Calculated properties

| crystal | symmetry | measured | functional | result |
|---|---|---|---|---|
| CuSrSF | P4/nmm | volume = 16.94 Å³/atom (diffraction) | r2SCAN | atomic volume 16.8 Å³/atom |
| ReRbO4 | I4_1/amd | - | r2SCAN | high-frequency dielectric constant ε_∞ 2.29; min ω_opt(Γ) 21 cm-1; highest phonon frequency at Γ with the non-analytical term correction 1006 cm-1 |
| NaGeTe | P4/nmm | - | r²SCAN, for the best-conducting or the mean polarisation | lowest plasmon energy ħω_p (highest-conductivity or averaged polarization) 15.02 eV |
| Cs3Au3Sb2 | R-3m | - | r2SCAN | computed E_P at the smallest direct gap 0.95 eV |